gamma-CsPbI3 (Pnma) was studied in HSE06, corrected for spin-orbit coupling, where its E_f equals -1.1 eV per atom. As measured, it has a formation enthalpy of -538.9 kJ/mol, or -1.117 eV/atom (solution calorimetry in DMSO).

Within revPBE, sodium nitrite (NaNO2) (Imm2) is found to have an E_f of -0.8 eV per atom. When NaNO2 (Imm2) is measured, the formation enthalpy is -359 kJ/mol (298 K, tabulated standard enthalpy).

Within PBE, orthorhombic heptachromium tricarbide is found to have an E_f of -0.1 eV per atom. When Cr7C3 (Pnma) is measured, the formation enthalpy is -149.2 kJ/mol (298 K, adiabatic oxygen combustion calorimetry).

hexagonal sodium antimonide (geometry from r2SCAN plus rVV10 nonlocal correlation) was studied in an optimally tuned hybrid with spin-orbit coupling, where its calculated direct gap Eg^dir equals 1.29 eV. Experiment gives Na3Sb (P63/mmc) a band gap of 1.1 eV (hexagonal, n-type photocathode).

Within r2SCAN0, 2H-tin disulfide (P-3m1) (geometry from r2SCAN plus rVV10 nonlocal correlation) is found to have a calculated band gap Eg of 3.2 eV. When it is measured, the band gap is 2.14 eV (300 K, optical absorption).

Within HSEsol, Ba2HgS5 (Pnma) is found to have an atomic volume of 27 Å^3/atom. As measured, it has a volume of 27.67 Å³/atom (293 K, diffraction).

hexagonal MnPtGa (P6_3/mmc) was studied in r2SCAN, where its site-resolved spin magnetic moment of Mn equals 4.04 μ_B.

LaCu2 (P6/mmm) was studied in vdW-DF2, where its atomic volume equals 23 Å^3/atom. Measurements on it find a volume of 20.81 Å³/atom (diffraction).

orthorhombic I (Cmce) was studied in LDA, where its a equals 7.146 Å, its unit-cell edge length b equals 4.333 Å and its unit-cell parameter c equals 9.524 Å. Experiment gives I (Cmce) a = 4.79 Å (oC8, on the paper's own axes).

SrMn2As2 (P-3m1) was studied in revPBE (remark: in its own antiferromagnetic order), where its magnetization M equals 0.0 μ_B/atom.

Within optB88-vdW, Re3B (Cmcm) is found to have an E_f of -0.2 eV per atom.

Within r2SCAN-L, w-aluminum nitride is found to have an atomic volume of 10 Å^3/atom. As measured, it has a volume of 10.43 Å³/atom (diffraction).

NaOsO3 (Pnma) was studied in HSEsol, where its atomic volume equals 11 Å^3/atom.

RbSb (P2_12_12_1) (geometry from r2SCAN plus rVV10 nonlocal correlation) was studied in LC-ωPBE, where its calculated direct gap Eg^dir equals 5.25 eV. In the lab, it shows a band gap of 0.88 eV.

Within vdW-DF2, A15 Nb3Au is found to have a site-resolved spin magnetic moment of Nb of 0.00 μ_B.

Within r2SCAN, YAB (YAB) (R32) is found to have a vL of 9.38 km/s, a transverse sound velocity vt of 4.97 km/s and a T_Debye of 786 K. In the lab, YAl3(BO3)4 (R32) shows a Debye temperature of 820 K (calorimetric, approximate, from specific heat at 1.5-25 K).